DFT results

We ran DFT-r2SCAN on hexagonal Nb9C8 in P63/mcm and found that its volume is 12 A^3/atom.
We ran DFT-r2SCAN on GaAl(BO3)2 in Cc and found that its D_calc is 3.29 g/cm3, its energy relative to the most stable decomposition products is 96 meV atom⁻¹ and its cohesive energy is 6.14 eV atom⁻¹.
When monoclinic Y2MgZrO6(11-2) surface in P21/c (against: GaAs) is calculated with band alignment (HSE06, as a correction to r²SCAN) (remark: about 0.5 eV more on a face of like energy), the barrier height for electron injection from GaAs (HSE06) is 2.39 eV.
We ran DFT-r2SCAN on trigonal MgTi6C3O6 in P-31m and found that its bulk modulus is 151 GPa.
We ran DFT-r2SCAN on hexagonal VW2C3 in P63/mmc and found that its bulk modulus is 362 GPa.
We ran HSE06, as a correction to r²SCAN+U+rVV10 on trigonal Ni4TiGeRe4Te2O28(0001) surface in P312 and found that its ionisation energy calculated with HSE06 is 9.92 eV and its HSE06 electron affinity of the most stable surface is 6.13 eV.
We ran a learned potential, on a structure that the potential relaxed and DFT didn't on trigonal Ti2TaHg2N2 in P-3m1 and found that its mean atomic volume of the structure optimised with a machine-learned potential and not with DFT is 14.26 A^3/atom, its formation energy from a machine-learning potential on its own relaxed structure without DFT relaxation is -1.002 eV atom⁻¹ and its MLIP energy above competing phases (MLIP-relaxed structure, no DFT relaxation) is 42 meV atom⁻¹.
We ran optB86b-vdW on HfTe5 in Cmcm and found that its magnetic moment is 0.0 μ_B/atom.
When orthorhombic silver orthomolybdate (Ag2MoO4) in Cmcm is calculated with r²SCAN+rVV10, the E_form is -1.3 eV atom⁻¹. Experimentally, Ag2MoO4 (Fd-3m) has a formation enthalpy of -840.6 kJ/mol (298.15 K).
We ran DFT-HSE06 on monoclinic RaGeSi5N8 in Cm and found that its E_form is -1.1 eV atom⁻¹.
When triclinic Ti10O19 in P-1 is calculated with DFT-r2SCAN (remark: the magnetic order is undecided), the maximum local magnetic moment is 0.36 Bohr magnetons, the magnetisation μ0M is 0.08 T and the spin polarization ratio at the Fermi energy (absolute value) is 94 %.
We ran RPBE on a (111)-oriented surface of orthorhombic dicalcium stannate (Ca2SnO4) in Pbam (remark: on (111), next to Ca and O) and found that its RPBE energy of H2 fragments coadsorbed on neighboring sites is -0.15 eV.
When inverse spinel diiron nickel tetraoxide(103) surface in Imma is calculated with DFT-r2SCAN (remark: may be polar), the surface formation energy is 1.6 J/m2.
When cubic TiPtSi in F-43m is calculated with DFT-PBEsol, the E_form is -1.0 eV atom⁻¹.
When trigonal Ag2Hg2PdF18 in P-3 is calculated with DFT-r2SCAN, the magnetic moment is 0.0 μ_B/atom.
When monoclinic AgPtO(AsO4) in C2/c is calculated with r²SCANh, the theoretical energy band gap is 1.0 eV.
We ran HSEsol on monoclinic Cs3BP2 in C2/c and found that its volume is 36 A^3/atom. In the lab, it shows a volume of 36.78 Å³/atom (diffraction).
We ran DFT-r2SCAN on interstitial H in Ir2Zn11 in I-43m and found that its binding energy of an extra hydrogen atom to the host lattice is -0.19 eV, its relaxation volume Ω_rel of an interstitial hydrogen atom is 2.4 Å^3 and its ΔM_tot of the cell on adding one H atom is 0.00 Bohr magnetons.
When Ni4Ge3Si in P21/m is calculated with r²SCAN+rVV10, the E_form is -0.3 eV atom⁻¹.
When MgSc2Te4 in Pnma is calculated with r²SCAN+rVV10, the bulk modulus is 47 GPa.
We ran DFT-r2SCAN on CaF2-type PtGa2 and found that its volume is 17 A^3/atom. In experiments on it, the volume is 17.21 Å³/atom (diffraction).
When triclinic K13Ga19S32 in P1 is calculated with r²SCAN+rVV10, the volume is 24 A^3/atom.
When tetragonal calcium tetrafluoroberyllate (CaBeF4) in I41/amd is calculated with r²SCAN+U, scaled to measurement, the Mn²⁺ emission energy (r2SCAN+U) is 2.62 eV.
We ran DFT-r2SCAN on Ca4HfZr3S12 in R3 and found that its D_calc is 3.47 g/cm3, its energy relative to the most stable decomposition products is 34 meV atom⁻¹ and its cohesive energy is 5.39 eV atom⁻¹.
We ran r²SCAN+rVV10 on rhombohedral lithium selenoindate (LiInSe2) in R-3m and found that its volume is 21 A^3/atom.
We ran DFT-r2SCAN on tetragonal TiCoRu2B in P4/mbm and found that its maximum local magnetic moment is 2.25 Bohr magnetons, its magnetisation μ0M is 0.36 T, its spin polarization ratio at the Fermi energy (absolute value) is 11 % and its E(lowest non-FM order) − E(FM) is 14 meV per magnetic atom.
When trigonal potassium aluminum double tungstate (KAlW2O8) in P-3m1 is calculated with DFT-r2SCAN, the r2SCAN high-frequency relative permittivity is 2.83.
When the (210) surface of Ho2InGe2 in P4/mbm is calculated with DFT-r2SCAN, the WF is 4.0 eV.
We ran DFT-r2SCAN on cubic HfTiF6 in Fm-3m and found that its E_form is -3.7 eV atom⁻¹.
When tetragonal CuAlSn2P4 in I-4 is calculated with r²SCAN+rVV10, the E_form is -0.3 eV atom⁻¹.
We ran DFT-r2SCAN on trigonal Co2Ni2Cu in P-3m1 and found that its E_form is 0.0 eV atom⁻¹.
When monoclinic Sn6Sb4OTe in Cm is calculated with DFT-r2SCAN, the G-modulus is 12 GPa and the Young's modulus is 33 GPa.